Nb3WPt8 (Immm) | DFT (r2SCAN) | mean density of states in a window of roughly ±0.4 eV centred on EF 0.448 states/eV per atom
Nb7W6O30 (P3) | r2SCAN+rVV10 | mean density of states in a window of roughly ±0.4 eV centred on EF 0.362 states/eV per atom
SrCaIr3Rh (R-3m) | DFT-PBEsol | mean density of states in a window of roughly ±0.4 eV centred on EF 0.992 states/eV per atom
Ni3Pb4PdPt4 (I4mm), (100) biaxial strain, ε = -3% | TM | mean density of states in a window of roughly ±0.4 eV centred on EF 0.716 states/eV per atom
BaGd2Se3 (C2/m), (100) biaxial strain, ε = +1.6% | hybrid DFT (HSE06) | mean density of states in a window of roughly ±0.4 eV centred on EF 0.357 states/eV per atom | highest spin magnetic moment among all atomic sites 7.168 μ_B | strain energy Es 4.344 meV per atom | average of the two in-plane principal stresses (tension taken as positive) 1.519 GPa
bixbyite-type ferric oxide | OFR2 | mean density of states in a window of roughly ±0.4 eV centred on EF 0.815 states/eV per atom | spin polarisation near the Fermi level -45.27 % | highest spin magnetic moment among all atomic sites 3.904 μ_B; vs observed: ordered moment = 3.65 μB (for Fe, 10 K, neutron powder diffraction)
Co3Ni6PdSn2 (P-3m1), in the PdNi6Au3Sn2 lattice | DFT (r2SCAN) | mean density of states in a window of roughly ±0.4 eV centred on EF 0.884 states/eV per atom | spin polarisation near the Fermi level -46.45 % | highest spin magnetic moment among all atomic sites 2.133 μ_B
Pd7V5 (C2/m) | BEEF-vdW | mean density of states in a window of roughly ±0.4 eV centred on EF 1.018 states/eV per atom
mu-Co7Nb6, at a pressure of 20 GPa | DFT (r2SCAN) | mean density of states in a window of roughly ±0.4 eV centred on EF 1.016 states/eV per atom | spin polarisation near the Fermi level -12.49 % | highest spin magnetic moment among all atomic sites 1.600 μ_B
In2Ta3Te6 (R32), in the Ta3In2Se6 lattice | hybrid DFT (HSE06) (remark: doubtful: a control may not isolate what it is meant to, or may not be quite as described) | mean density of states in a window of roughly ±0.4 eV centred on EF 0.325 states/eV per atom
MgMn6Se5Te2 (R3m) | DFT-PBEsol | mean density of states in a window of roughly ±0.4 eV centred on EF 0.472 states/eV per atom | spin polarisation near the Fermi level -63.69 % | highest spin magnetic moment among all atomic sites 4.334 μ_B
HfLu5N6 (C2/m) | MS-B86bl | mean density of states in a window of roughly ±0.4 eV centred on EF 0.111 states/eV per atom
CoIn3 (P42/mnm), +2.25% [110] uniaxial strain | optPBE-vdW (remark: doubtful: the average over energy may be far from the value at the Fermi level itself, and can even change the other way) | mean density of states in a window of roughly ±0.4 eV centred on EF 0.470 states/eV per atom
C5GeSi4Sn2 (Pmm2) | DFT (r2SCAN) | mean density of states in a window of roughly ±0.4 eV centred on EF 0.056 states/eV per atom
Au9MnNi2 (P4/mmm) | DFT (r2SCAN) | mean density of states in a window of roughly ±0.4 eV centred on EF 0.691 states/eV per atom | spin polarisation near the Fermi level 24.16 % | highest spin magnetic moment among all atomic sites 4.278 μ_B
BAl6As6Sb (R3m), on the lattice of BAl6P6Sb | MS-B86bl | mean density of states in a window of roughly ±0.4 eV centred on EF 0.061 states/eV per atom
C4N5Te3 (P-1), at a pressure of 4.5 GPa | TM | mean density of states in a window of roughly ±0.4 eV centred on EF 0.201 states/eV per atom
IrMn (P4/mmm), +1.2% shear deformation between [110] and [001] | DFT-PBEsol | mean density of states in a window of roughly ±0.4 eV centred on EF 0.985 states/eV per atom | highest spin magnetic moment among all atomic sites 2.015 μ_B | strain energy Es 1.343 meV per atom | tangential stress 2.819 GPa
Ge2Pt7Si2 (P3m1) | r2SCAN+rVV10 | mean density of states in a window of roughly ±0.4 eV centred on EF 0.338 states/eV per atom
C7Si4V3 (R3m), at a pressure of 7.5 GPa | v2-sregTM | mean density of states in a window of roughly ±0.4 eV centred on EF 0.310 states/eV per atom
C2CrMo2N2W (P-3m1) | optPBE-vdW | mean density of states in a window of roughly ±0.4 eV centred on EF 0.388 states/eV per atom
Au3BiGaSb (P21/m), in the Au3InSbBi lattice | DFT (r2SCAN) | mean density of states in a window of roughly ±0.4 eV centred on EF 0.369 states/eV per atom
Ni13Pd3 (P-6m2), at a pressure of 2.5 GPa | hybrid DFT (HSE06) | mean density of states in a window of roughly ±0.4 eV centred on EF 0.393 states/eV per atom | spin polarisation near the Fermi level -49.22 % | highest spin magnetic moment among all atomic sites 1.117 μ_B
CrN4TiV2 (Cmmm) | DFT (r2SCAN) (remark: doubtful: the run may have ended in a false, metastable or unconverged electronic or spin state) | mean density of states in a window of roughly ±0.4 eV centred on EF 0.612 states/eV per atom | spin polarisation near the Fermi level 43.50 % | highest spin magnetic moment among all atomic sites 2.613 μ_B
La8OPd2S3Se2 (C2/m), at a pressure of 3 GPa | DFT (r2SCAN) | mean density of states in a window of roughly ±0.4 eV centred on EF 0.574 states/eV per atom
Pd2ScTe3 (P-3m1) | TM (remark: doubtful: it relaxed to a cell whose proportions differ from the given one's by over 8%) | mean density of states in a window of roughly ±0.4 eV centred on EF 0.512 states/eV per atom
HfRuGe (Ima2) | r2SCAN+SOC | mean density of states in a window of roughly ±0.4 eV centred on EF 0.347 states/eV per atom
Co8Fe2Nb (C2/m), +3.6% shear deformation between [010] and [100] | hybrid DFT (HSE06) | mean density of states in a window of roughly ±0.4 eV centred on EF 0.375 states/eV per atom | spin polarisation near the Fermi level -34.17 % | highest spin magnetic moment among all atomic sites 3.188 μ_B
Al7N2P2Sb3 (R3m) | DFT-PBEsol | mean density of states in a window of roughly ±0.4 eV centred on EF 0.193 states/eV per atom
AlGa2Te4 (P1) | WC | mean density of states in a window of roughly ±0.4 eV centred on EF 0.231 states/eV per atom
Cu2P4SiSn (Fmm2) | N12 | mean density of states in a window of roughly ±0.4 eV centred on EF 0.404 states/eV per atom
C26H12Br4GaS14 (P21/m), ε_biax = +1.6% in the (001) plane, all other strains zero | r2SCAN+D3(BJ) | mean density of states in a window of roughly ±0.4 eV centred on EF 0.057 states/eV per atom